Simulation summary

Task: estimate the B3LYP result for Tl2Cu2SnS4 (Ibam).
Answer: volume per atom 25.4 Å^3/atom
Experimentally, Tl2Cu2SnS4 (Ibam) has a volume of 22.58 Å³/atom (175 K, diffraction).

Task: estimate the r2SCAN-L result for MnP-type NiSi (Pnma).
Answer: cell parameter a 5.159 Å, cell parameter along the b axis 3.336 Å and c lattice constant 5.633 Å
Experiment gives NiSi (Pnma) a = 5.173, b = 3.338, c = 5.605 Å (diffraction, on the paper's own axes).

Q: What does DFT (r2SCAN) give for AlB2-type hafnium diboride?
A: The elastic stiffness coefficient c33 is 457 GPa, the elastic stiffness coefficient c44 is 269 GPa and the elastic stiffness coefficient c66 is 278 GPa.

Task: estimate the hybrid DFT (HSE06) result for karrooite (magnesium dititanate) (Cmcm).
Answer: cell parameter a 3.716 Å, cell parameter along the b axis 9.701 Å and c lattice constant 10.001 Å
Experiment gives it a = 3.745, b = 9.749, c = 9.991 Å (powder XRD, on the paper's own axes).

Q: What does r2SCANh give for La3Te4 (I-43d)?
A: The formation energy from the elements is -1.92 eV/atom.

Q: What does HSEsol give for thenardite (Na2SO4) (Fddd)?
A: The volume per atom is 12.4 Å^3/atom.
When Na2SO4 (Fddd) is measured, the volume is 12.67 Å³/atom (diffraction).

Task: estimate the BEEF-vdW result for NaIn(TeO3)2 (Pbca).
Answer: cell parameter a 8.491 Å, cell parameter along the b axis 13.932 Å and c lattice constant 10.801 Å
Experiment gives NaIn(TeO3)2 (Pbca) a = 8.265, b = 13.568, c = 10.673 Å (298 K, diffraction, on the paper's own axes).

Q: What does MS2 give for FeSi-type OsSi (P213)?
A: The cell parameter a is 4.733 Å.
In experiments on it, a = 4.729 Å (cubic).

Q: What does rev-vdW-DF2 give for PbCuAsS3 (Pmn21)?
A: The cell parameter a is 7.674 Å, the cell parameter along the b axis is 8.082 Å and the c lattice constant is 8.754 Å.
In the lab, PbCuAsS3 (Pmn21) shows a = 7.636, b = 8.081, c = 8.747 Å (diffraction, on the paper's own axes).

Task: estimate the revPBE+D3 result for xenotime YPO4 (I41/amd).
Answer: highest zone-centre mode frequency (LO/TO splitting included) 1152 cm^-1

Q: What does AM05 give for anatase titanium dioxide?
A: The cell parameter a is 3.769 Å and the c lattice constant is 9.586 Å.
As measured, TiO2 (I41/amd) has a = 3.776, c = 9.486 Å (anatase).

Q: What does vdW-DF2 give for Na₇Co₂O₆ (sodium cobalt oxide) (C2/c)?
A: The volume per atom is 14.8 Å^3/atom.
When it is measured, the volume is 14.47 Å³/atom (diffraction).

Task: estimate the BEEF-vdW result for CdCl2-type cobalt(II) chloride.
Answer: cell parameter a 3.608 Å and c lattice constant 18.113 Å
Experimentally, it has a = 3.54 Å (CdCl2 type).

Q: What does HSEsol give for cesium bismuth telluride (C2/m)?
A: The cell parameter a is 51.570 Å, the cell parameter along the b axis is 4.361 Å, the c lattice constant is 14.404 Å and the angle β between lattice vectors a and c is 100.88 °.
Experimentally, it has a = 51.92, b = 4.402, c = 14.512 Å (single crystal, 293 K, single-crystal X-ray diffraction, on the paper's own axes).

Q: What does PBE+D3 give for Sn4As3 (R-3m) (remark: without LO-TO splitting)?
A: The maximum zone-center phonon frequency (no LO-TO splitting) is 167 cm^-1.
When Sn4As3 (R3m) is measured, the highest zone-centre phonon is 178 cm⁻¹ (single crystal, polarized Raman).

Q: What does B3LYP give for B2 MgAg (Pm-3m)?
A: The volume per atom is 18.9 Å^3/atom.
In the lab, MgAg (Pm-3m) shows a volume of 16.85 Å³/atom (diffraction).

Q: What does PBE+D3 give for monazite-(Nd) (neodymium phosphate)?
A: The polycrystalline shear modulus G is 58.7 GPa, the isotropic Young's modulus is 151 GPa, the isotropic Poisson ratio ν is 0.289, the elastic stiffness coefficient c11 is 254 GPa, the elastic stiffness coefficient c12 is 69.0 GPa and the elastic stiffness coefficient c13 is 73.1 GPa.
Experimentally, it has a shear modulus of 63 GPa (polycrystal) and a Young's modulus of 157 GPa (monazite).

Task: estimate the revPBE+D3 result for zircon lutetium orthovanadate.
Answer: highest zone-centre mode frequency (LO/TO splitting included) 943 cm^-1

Task: estimate the vdW-DF2 result for KTO (Pm3̄m).
Answer: cell parameter a 4.074 Å
As measured, it has a = 3.99 Å (cubic perovskite).

Q: What does hybrid DFT (HSE06) give for ε-FeSi (P213)?
A: The elastic stiffness coefficient c33 is 295 GPa, the elastic stiffness coefficient c44 is 132 GPa and the elastic stiffness coefficient c66 is 132 GPa.
In experiments on it, the C44 is 125.2 GPa (single crystal, 300 K).

Task: estimate the rev-vdW-DF2 result for hexagonal tungsten carbide (P6̄m2).
Answer: polycrystalline shear modulus G 285 GPa, isotropic Young's modulus 690 GPa, isotropic Poisson ratio ν 0.208, elastic stiffness coefficient c11 711 GPa, elastic stiffness coefficient c12 238 GPa and elastic stiffness coefficient c13 178 GPa
As measured, it has a shear modulus of 282 GPa (hexagonal), a Young's modulus of 720 GPa (298 K), a Poisson's ratio of 0.23 (α-WC), a C11 of 720 GPa (single crystal, ultrasonic pulse-echo), a C12 of 254 GPa (single crystal) and a C13 of 267 GPa (single crystal).

Task: estimate the r2SCANh result for zinc-blende CdS (F-43m).
Answer: cell parameter a 5.870 Å
As measured, CdS (F-43m) has a = 5.82 Å (zincblende, synthetic).

Q: What does hybrid DFT (HSE06) give for rock-salt calcium sulfide (Fm3̄m)?
A: The static relative permittivity is 10.7.
In experiments on it, the static permittivity is 9.3.

Q: What does r2SCANh give for HfAg intermetallic (P4/nmm)?
A: The formation energy from the elements is -0.11 eV/atom.

Q: What does r2SCAN+rVV10 give for cubic potassium cobalt fluoride (remark: in its own antiferromagnetic order)?
A: The magnetization M is 0.00 μ_B/atom.

Q: What does DD-RSH-CAM with spin-orbit coupling give for NaGe₃P₃ (Pmc2₁) (geometry optimized with r2SCAN)?
A: The theoretical Eg (direct) is 2.21 eV.

Q: What does DFT-PBEsol give for PtHg₂ intermetallic (P4/mmm)?
A: The longitudinal sound speed is 3.16 km s⁻¹, the shear-wave speed is 1.45 km s⁻¹ and the Debye temp. is 170 K.
Experiment gives it a Debye temperature of 167 K (tetragonal, from two-phase Hg63Pt37 sample, Mössbauer recoil-free fraction).

Q: What does OFR2 give for pyrite-type rhodium diselenide?
A: The Rh spin magnetic moment ms is 0.00 μ_B.

Task: estimate the r2SCANh result for cubic strontium chloride.
Answer: polycrystalline shear modulus G 15.1 GPa, isotropic Young's modulus 40.0 GPa, isotropic Poisson ratio ν 0.322, elastic stiffness coefficient c11 74.0 GPa, elastic stiffness coefficient c12 19.2 GPa and elastic stiffness coefficient c13 19.2 GPa
In experiments on it, the shear modulus is 14.41 GPa (fluorite, single crystal, 298 K, isotropic Hill average from single-crystal elastic constants, Brillouin scattering), the Poisson's ratio is 0.313 (fluorite, single crystal, 300 K, isotropic Hill average from single-crystal elastic constants, ultrasonic pulse), the C11 is 70.2 GPa and the C12 is 17.3 GPa (195 K, ultrasonic pulse echo).

Q: What does rev-vdW-DF2 give for AuBe5-type Ni₅Zr (F4̄3m)?
A: The volume per atom is 12.3 Å^3/atom.

Q: What does r2SCAN+rVV10 with independent particles and r2SCAN+rVV10's gap, at long wavelengths give for alpha-cesium chloride (Pm3̄m) (using the r2SCAN-rVV10 relaxed structure)?
A: The n is 1.73 and the birefringence δ is 0.000.
Measurements on it find a refractive index of 1.606 (cubic, single crystal, at 10000 nm, 298 K).

Q: What does vdW-DF-cx give for rutile iron(II) fluoride?
A: The formation energy from the elements is -1.90 eV/atom.
When it is measured, the formation enthalpy is -703 kJ/mol (298 K).